DFT results

crystal; space group; case; functional; remark; result; measured
YRu2GeSi; I4mm; under biaxial strain of +2% in the (001) plane; HSE; -; volume per atom 17.3 Å^3/atom; -
YGe2TaO8; I-4m2; -; HSE; -; effective mass of electrons 1.67 m₀; -
delafossite LaCuO2; R-3m; under biaxial strain of +2.4% in the (0001) plane; PBEsol+U; -; volume per atom 18.1 Å^3/atom; unstrained LaCuO2 (R-3m): volume 18.10 Å³/atom (diffraction)
SrAg2Au; R3m; -; LDA; -; "density of electronic states g(E) within roughly 0.2 eV on either side of the Fermi level 0.333 states/eV per atom; mean magnitude of the group velocity on the Fermi surface 7.793 10⁵ m/s"; -
LiLaTe2; R-3m; -; PBEsol+D3; -; volume per atom 29.6 Å^3/atom; -
Sc2ZrAuCu2Al3; Amm2; -; PET-OMat-S (machine-learned potential); -; volume per atom 17.5 Å^3/atom; -
Na2SiSeO6; R3; +2.25% biaxial strain in (11-20), no Poisson relaxation; r²SCAN; -; "energy difference ΔE with respect to the unstrained lattice 8.073 meV per atom; mean biaxial stress (tension positive) 5.155 GPa"; -
CuMg3Zn2; Amm2; -; SevenNet-0 (machine-learned potential); -; volume per atom 18.1 Å^3/atom; -
zinc-blende BP; F-43m; [110] axis strained uniaxially by -2%; r2SCAN+D3(BJ)-ATM; -; "lowest zone-center optical phonon frequency (negative if imaginary) 828.0 cm^-1; mean high-frequency relative permittivity 8.742; static refractive index n(0) averaged over directions 2.957"; "unstrained BP (F-43m): electronic permittivity 7.8 (300 K); unstrained BP (zincblende, F-43m): refractive index 3.1 (visible range)"
Cu2HgSnSeTe3; Cm; -; GGA-PBEsol; -; E_form -0.14 eV atom⁻¹; -
Be2SbN3; Cmc2_1; pressure: 10 GPa; r2SCAN+D3(BJ); -; "lowest zone-center optical phonon frequency (negative if imaginary) 145.0 cm^-1; mean high-frequency relative permittivity 5.667; static refractive index n(0) averaged over directions 2.381"; -
RbInF2Cl2; P4/mmm; on the lattice of CsInF2Cl2; GGA-PBEsol; -; "strong-absorption onset (α = 10 μm⁻¹) 4.677 eV; R at 589 nm 6.912 %; refractive index at 589 nm 1.713; optical extinction coefficient at a wavelength of 589 nm 0.000; refractive index at 193 nm 1.756; optical extinction coefficient at a wavelength of 193 nm 0.256"; -
In2Ga2TeSe2S; Cm; -; LDA; doubtful: it includes the strain energy of another functional's geometry; energy relative to the composition-weighted average of In4TeSe2S and Ga4TeSe2S in their Cm forms 7.649 meV per atom; -
LaPt2Zn2; Fmmm; -; r²SCAN; -; density of electronic states g(E) within roughly 0.4 eV on either side of the Fermi level 0.444 states/eV per atom; -
In4GaP2Sb3; R3m; +2% biaxial strain in the (0001) plane; GGA-PBEsol; -; "energy difference ΔE with respect to the unstrained lattice 7.540 meV per atom; mean biaxial stress (tension positive) 1.983 GPa"; -
Sc3Os2Au; P4/mmm; -; GGA-PBEsol; -; "density of electronic states g(E) within roughly 0.4 eV on either side of the Fermi level 0.447 states/eV per atom; maximum zone-centre phonon frequency ω_max of the modelled cell 334.7 cm^-1"; -
rock-salt ScS; -; -; LAK; -; "density of electronic states g(E) within roughly 0.2 eV on either side of the Fermi level 0.536 states/eV per atom; mean magnitude of the group velocity on the Fermi surface 7.316 10⁵ m/s"; -
GaAl2N3; P3m1; -; r²SCAN; -; calculated energy gap 3.54 eV; GaAl2N3 (alloy, P63mc): band gap 4.87 eV (film, optical transmittance and reflectance)
Ti2NbSi3; P-6m2; -; GGA-PBEsol; -; "density of electronic states g(E) within roughly 0.2 eV on either side of the Fermi level 0.527 states/eV per atom; Drude plasma energy ħω_p averaged over directions 5.362 eV; Drude plasma frequency for light polarized in the basal plane 6.301 eV; bare c-axis plasma frequency ωp,c 2.613 eV; orientationally averaged ρλ figure of merit 10.77 10⁻¹⁶ Ω m²; (ρλ)_ab 7.862 10⁻¹⁶ Ω m²"; -
MoW2; Cmme; -; r²SCAN; -; "calculated density 16.22 g/cm3; average nearest-neighbor distance 2.735 angstrom; cell parameter a 3.164 angstrom; b 4.477 angstrom; unit cell dimension c 13.40 angstrom; mean Mo-site bond distance (CN = 14) 2.918 angstrom"; -
Y2BiO2; I4/mmm; +4.5% strain along [100], no Poisson relaxation; HSE; -; "density of electronic states g(E) within roughly 0.2 eV on either side of the Fermi level 0.112 states/eV per atom; uniaxial normal stress (compression negative) 5.779 GPa"; -
IrNiCu; I4mm; at 5 GPa; PET-OMat-S (machine-learned potential); -; lowest zone-center optical phonon frequency (negative if imaginary) 141.9 cm^-1; -
Ca2TlInBr5Cl; P1; -; r²SCAN; -; "calculated density 4.046 g/cm3; average nearest-neighbor distance 2.908 angstrom; cell parameter a 7.765 angstrom; b 7.802 angstrom; unit cell dimension c 7.803 angstrom; mean Ca-site bond distance (CN = 6) 2.859 angstrom"; -
InAl3P3Bi; P3m1; pressure: 1.5 GPa; GFN1-xTB (tight binding); -; lowest zone-center optical phonon frequency (negative if imaginary) 18.64 cm^-1; -